[HSE] elpasolite Cs2KCuF6, -1.6% biaxial strain in the (111) plane: volume = 18.1 Å³/atom
[PET-OMAD-S (machine-learned potential)] Ti3BC3 [P4/mmm]: volume = 9.7 Å³/atom
[SCAN+rVV10] FrAu3S2 [P-3m1]: volume = 28.7 Å³/atom
[r²SCAN] Nb4CuGaC2 [P-6m2]: volume = 14.2 Å³/atom
[HSE06+D3(BJ)] InGaSSe [P3m1]: volume = 24.3 Å³/atom
[SevenNet-0 (machine-learned potential)] BaGeF [R-3m]: volume = 25.5 Å³/atom
[rVV10] PtNiSe4 [P2/m]: volume = 20.4 Å³/atom
[GGA-PBEsol] Mg2SiSe4 [Fd-3m]: volume = 22.0 Å³/atom
[SevenNet-l3i5 (machine-learned potential)] RuPdAl2 [Fm-3m]: volume = 13.9 Å³/atom
[HSE] cadmium dolomite (CdMgC2O6): volume = 10.4 Å³/atom; vs experiment: volume = 10.30 Å³/atom (diffraction)
[PET-OMat-S (machine-learned potential)] germanium nitride [P31c], +3.6% biaxial strain in the (11-20) plane: volume = 13.4 Å³/atom
[r²SCAN] Mg2CdO3 [P-6m2]: volume = 12.8 Å³/atom
[PET-OMat-S (machine-learned potential)] SrCaPdGa [Amm2]: volume = 28.2 Å³/atom
[LDA] Cu2Ga2STe3 [C2]: volume = 24.0 Å³/atom
[r²SCAN] cubic Cs2NaAlF6 [Fm-3m], -1% biaxial strain in the (001) plane: volume = 15.8 Å³/atom; vs experiment: unstrained Cs2NaAlF6 (R-3m): volume = 16.42 Å³/atom (diffraction)
[r2SCAN+rVV10] SrLa2S2F4 [I4/mmm], +1% biaxial strain in the (001) plane: volume = 18.1 Å³/atom
[MS1] BeZnSe2 [Pmc21]: volume = 20.0 Å³/atom
[GFN1-xTB (tight binding)] Pb4SnTe5 [R-3m]: volume = 29.2 Å³/atom
[r²SCAN] ZrP [R3m]: volume = 18.7 Å³/atom; vs experiment: ZrP (Fm-3m): volume = 18.30 Å³/atom (diffraction)
[LDA] TiTaNb2 [Pmmm]: volume = 16.8 Å³/atom
[Stillinger-Weber (force field)] CdZn3Te4 [R3m]: volume = 29.7 Å³/atom
[PET-OMat-S (machine-learned potential)] InPbSb2 [R-3m]: volume = 30.7 Å³/atom
[HSE] ScFeGa5 [P4/mmm]: volume = 15.9 Å³/atom
[HSE] BaSrCa2O2Te2 [P3m1]: volume = 29.6 Å³/atom
[r²SCAN] Ti2WNi [Immm]: volume = 14.5 Å³/atom
[GGA-PBEsol] Co8SiGe3 [Pm-3m]: volume = 12.5 Å³/atom
[PET-MAD-S 1.6+D3(BJ) (machine-learned potential)] SnS2 [R-3m], +4.5% uniaxial strain along [1-100]: volume = 23.4 Å³/atom
[spline MEAM (force field)] alpha-titanium [P63/mmc], -1% uniaxial strain along [0001]: volume = 17.3 Å³/atom; vs experiment: unstrained Ti (P63/mmc): volume = 17.64 Å³/atom (diffraction)
[BEEF-vdW] Ba2SrO3 [Immm]: volume = 20.6 Å³/atom
[GGA-PBEsol] CrW3Sb8 [P422] (remark: not the ground state): volume = 20.3 Å³/atom
[PET-OMat-S (machine-learned potential)] In3AlNAs3 [Cm]: volume = 23.7 Å³/atom
[PET-OMat-S (machine-learned potential)] ZnLa2VO6 [R-3]: volume = 12.5 Å³/atom